Crystal & Space group & observed & Method & Remark & Highest phonon wavenumber at q = 0 (without LO–TO splitting) [cm-1] \\
\hline
PbNb$_2$GaSb$_2$ & P$\bar{4}$m2 & - & HSE06 & without LO-TO splitting & 228 \\
3R-molybdenum diselenide & - & MoSe2 (2H, P63/mmc): highest zone-centre phonon = 353 cm⁻¹ (few layers, film, 2 layers, 300 K, confocal Raman) & PET-MAD-S 1.6+D3(BJ) (machine-learned potential) & without LO-TO splitting & 355 \\